ReSnSe2Te2 in Pm, #6 | rev-vdW-DF2 | V/N: 25.6 Å³ per atom
ordered CdS0.5Se0.5 in R3m, #160 | MACE-MPA-0 (machine-learned potential) | V/N: 28.2 Å³ per atom
beta-PtTi | r2SCAN meta-GGA | formation energy per atom: -0.85 eV/atom
TiWNi2Si4 in P2/m, at 2 GPa | DFT (PBE) | lattice parameter a: 4.524 Å | unit-cell edge length b: 3.379 Å | unit-cell edge length c: 6.939 Å | ρ: 7.223 g/cm^3 | average nearest-neighbor distance ⟨dNN⟩: 2.408 Å | shortest Ni–neighbor distance in the first coordination shell: 2.341 Å
MnBa2TeO6 in I4/mmm, #139 | PBE+U | lattice parameter a: 5.881 Å | unit-cell edge length c: 8.300 Å
NiCo2Fe3 in Cmmm, #65 | EAM (force field) (remark: doubtful: it relaxed to a cell whose proportions differ from the given one's by over 8%) | K0: 167 GPa
gamma-gallium selenide in R3m, #160, (0001) in-plane biaxial strain of +1% | PBE+D3 | hole eff. mass (directional harmonic avg.): 0.173 m₀ | strain energy: 1.562 meV atom⁻¹ | average in-plane stress (σxx + σyy)/2 (tensile > 0): 1.029 GPa [measured: GaSe (phase not stated): hole mass = 0.5 m_e (density-of-states, approximate value, p-type, Hall constant)]
CoFeGeSi in P2_1, #4 | DFT (PBE) | lattice parameter a: 4.544 Å | unit-cell edge length b: 4.544 Å | unit-cell edge length c: 4.573 Å | ρ: 7.578 g/cm^3 | average nearest-neighbor distance ⟨dNN⟩: 2.332 Å | β (conventional cell): 90.39 °
gallium telluride in R3m, #160 | PET-MAD-S 1.6 (machine-learned potential) (remark: doubtful: it includes the strain energy of another functional's geometry) | formation energy per atom: -0.46 eV/atom [measured: GaTe (C2/m): formation enthalpy = -78 kJ/mol (298 K, calorimetry)]
ScAu2 in P6/mmm, at 3 GPa | DFT (PBEsol) | θD from the mean sound velocity: 156.6 K
L12 PbPt3 in Pm-3m, #221 | DFT (PBEsol) | average DOS within approximately ±0.2 eV of the Fermi level: 0.282 states/eV per atom | G_VRH: 52.51 GPa | E_Hill: 145.2 GPa | stiffness matrix element C11: 257.5 GPa | stiffness matrix element C12: 180.2 GPa | stiffness matrix element C44: 64.51 GPa
NiPdSi2 in P21 | r2SCAN meta-GGA | average DOS within approximately ±0.2 eV of the Fermi level: 0.270 states/eV per atom
Li2Co3NbO8 in P63mc, +1.2% uniaxial strain along [11-20] | PET-OMat-S (machine-learned potential) | V/N: 9.7 Å³ per atom
ordered Cd0.125Zn0.875Te in R3m, #160, (0001) in-plane biaxial strain of +2% | DFT (PBE) | lattice parameter a: 4.495 Å | unit-cell edge length c: 85.57 Å | ρ: 5.294 g/cm^3 | average nearest-neighbor distance ⟨dNN⟩: 2.689 Å | shortest Te–neighbor distance in the first coordination shell: 2.671 Å | longest center-to-vertex distance in the Te coordination polyhedron: 2.851 Å
tungsten phosphide in P-6m2, #187 | WC | average DOS within approximately ±0.2 eV of the Fermi level: 0.400 states/eV per atom | average vF: 6.572 10⁵ m/s
FeCoPt2 in F-43m | DFT (PBE) | magnetization M: 1.36 μ_B/atom
MoNbMn2O8 in Pm, #6 | DFT (PBE) (remark: doubtful) | average DOS within approximately ±0.4 eV of the Fermi level: 0.325 states/eV per atom | maximum spin magnetic moment on a single atom: 3.509 μ_B
Pt2TiS2Se4, 2D sheet, uniaxial Δa/a0 = -1%, with a the shortest lattice vector | GFN1-xTB (tight binding) | hole eff. mass (directional harmonic avg.): 0.720 m₀ | strain energy: 0.490 meV atom⁻¹ | in-plane uniaxial stress (+ tensile, − compressive): -0.415 N/m
galena (PbS) in Fm-3m, +0.75% uniaxial strain along [001] | GLLB-SC | calculated lowest direct band-gap energy E_dir: 0.978 eV [measured: unstrained PbS (rocksalt, Fm-3m): smallest direct gap = 0.41 eV (300 K)]
TiSiO4 in P2, +1.6% uniaxial strain along [010], other dimensions held | HSE06 hybrid DFT | calculated bandgap: 5.73 eV
chalcopyrite magnesium silicon nitride in I-42d, #122 | SevenNet-0+D3(BJ) (machine-learned potential) | V/N: 10.5 Å³ per atom
α-cristobalite silica, (110) in-plane biaxial strain of +1% | DFT-LDA | hole eff. mass (directional harmonic avg.): 1.843 m₀
AlGa5N6 in P31m, #157, ε_[11-20] = -2%, uniaxial | DFT (PBE) | average lateral strain: 0.477 %
silver thiophosphate in Pmn2_1, #31 | r2SCAN meta-GGA | V/N: 21.3 Å³ per atom [measured: volume = 21.32 Å³/atom (diffraction)]
Ti5ZrN6 in C2/m, #12, ε_[100] = +1%, uniaxial | DFT (PBE) | average DOS within approximately ±0.4 eV of the Fermi level: 0.415 states/eV per atom | strain energy: 1.234 meV atom⁻¹ | tension-positive uniaxial stress: 3.914 GPa
BiIn2Se4 in P4/nnc, #126 | r2SCAN meta-GGA | ρ: 5.719 g/cm^3 | average nearest-neighbor distance ⟨dNN⟩: 2.665 Å | lattice parameter a: 7.992 Å | unit-cell edge length c: 13.72 Å | ⟨d⟩ from the In site to its 4 NNs: 2.617 Å
Sn2PbCaO6 in P4/mmm, #123, at a pressure of 15 GPa | r2SCAN meta-GGA | calculated bandgap: 3.54 eV
ordered Sn0.5Ge0.5S0.5Te0.5 in R3m, #160, +3.38% shear, axes [1-100] and [0001] | SCAN | electron effective mass m*: 0.16 m₀
YBiCr2O6 in R3 | DFT (PBE) | V/N: 12.6 Å³ per atom
AlB2-type HfB2 in P6/mmm | optB88-vdW | V/N: 9.9 Å³ per atom [measured: volume = 9.90 Å³/atom (diffraction)]
HfSi3C2Ge2 in P3m1 | PET-MAD-S 1.6 (machine-learned potential) | V/N: 14.8 Å³ per atom
InTiO3 in R3c, #161 | DFT-LDA | average DOS within approximately ±0.2 eV of the Fermi level: 0.551 states/eV per atom